Simulation summary

- ZrNbSi2 (space group Amm2): DFT (r2SCAN) ρ 6.08 g/cm³, formation energy with respect to competing phases 92 meV atom⁻¹, cohesive energy per atom 6.14 eV per atom, density of states at the Fermi level 0.50 per eV per atom
- AlVO$_{3}$ (space group R-3): DFT (r2SCAN) (remark: the magnetic order is undecided) net magnetization 0.00 μB/atom
- PtSc$_{2}$S$_{4}$ (space group P2$_{1}$/c): r²SCAN+rVV10 net magnetization 0.00 μB/atom
- Mg$_{2}$SnMoSe$_{6}$ (space group R-3m): r²SCAN+rVV10 (remark: the magnetic order is undecided) max. atomic moment 1.88 μ_B, μ_0M_s 0.09 T, magnitude of the spin polarization at the Fermi level 26 %, min(E$_{non}$-FM) − E$_{FM}$ 0.0 meV per magnetic atom
- Na$_{5}$GeP$_{3}$ (space group P2$_{1}$/c): hybrid DFT (HSE06) formation energy -0.42 eV per atom
- trilithium phosphate (Li$_{3}$PO$_{4}$) (space group I-42m), (101) face: DFT (r2SCAN) E$_{surf}$ 0.93 J m⁻²
- La$_{3}$Ag$_{3}$Al$_{2}$ (space group P2$_{1}$/m): DFT (r2SCAN) ρ 6.50 g/cm³, formation energy with respect to competing phases 16 meV atom⁻¹, cohesive energy per atom 3.83 eV per atom, density of states at the Fermi level 0.56 per eV per atom
- FeInMoO6 (space group P21): r²SCAN+U volume 12.9 Å³/atom
- Sc2GaO4 (space group R3m): DFT (r2SCAN) ρ 3.97 g/cm³, formation energy with respect to competing phases 140 meV atom⁻¹, cohesive energy per atom 6.30 eV per atom
- rock-salt silver(I) bromide: DFT (r2SCAN) net magnetization 0.00 μB/atom
- Ca$_{4}$O$_{3}$ (space group Pmmn): DFT (r2SCAN) formation energy -2.71 eV per atom
- KFeO2 (space group P31c), (11-20) surface: DFT (r2SCAN) E$_{surf}$ 0.69 J m⁻²
- zinc tin antimonide (ZnSnSb$_{2}$) (space group P3m1): r²SCAN+rVV10 B$_{0}$ 48 GPa; vs measured: ZnSnSb2 (I-42d): bulk modulus 52.6 GPa (polycrystal, from pulse-echo speeds of sound extrapolated to zero porosity)
- MnCoAs (space group Pnma): DFT (r2SCAN) volume 13.3 Å³/atom
- tantalum dinitride (TaN$_{2}$) (space group C2/m), spin-unpolarized: DFT (r2SCAN) ρ 7.61 g/cm³, cohesive energy per atom 6.87 eV per atom
- AuF (space group Cmcm): DFT (r2SCAN) ρ 11.76 g/cm³, cohesive energy per atom 2.83 eV per atom, density of states at the Fermi level 0.264 per eV per atom
- Ti$_{4}$Mo$_{13}$Re$_{3}$S$_{32}$ (space group R3m): DFT (r2SCAN) ρ 5.30 g/cm³, formation energy with respect to competing phases 103 meV atom⁻¹, cohesive energy per atom 4.97 eV per atom
- Ca$_{3}$Pm$_{3}$TlCSbN(110) surface (space group P4mm): DFT (r2SCAN) E$_{vac}$ − E$_{F}$ 2.16 eV
- Cu2MgSSiTe3 (space group Cm): r²SCAN+rVV10 calculated band-gap energy 1.17 eV
- Au$_{5}$SbS$_{4}$ (space group P-1): r²SCAN+rVV10 formation energy -0.08 eV per atom
- GaGe$_{2}$As (space group I-42d): r²SCAN+rVV10 ρ 5.25 g/cm³, formation energy with respect to competing phases 171 meV atom⁻¹, cohesive energy per atom 3.60 eV per atom
- Al$_{3}$B$_{2}$ (space group P3): DFT (r2SCAN) volume 12.2 Å³/atom
- La$_{3}$AcAl$_{4}$O$_{12}$ (space group I4/mmm): hybrid DFT (HSE06) ρ 7.17 g/cm³, formation energy with respect to competing phases 7 meV atom⁻¹
- Hf$_{4}$NiB (space group Pc): DFT (r2SCAN) formation energy -0.36 eV per atom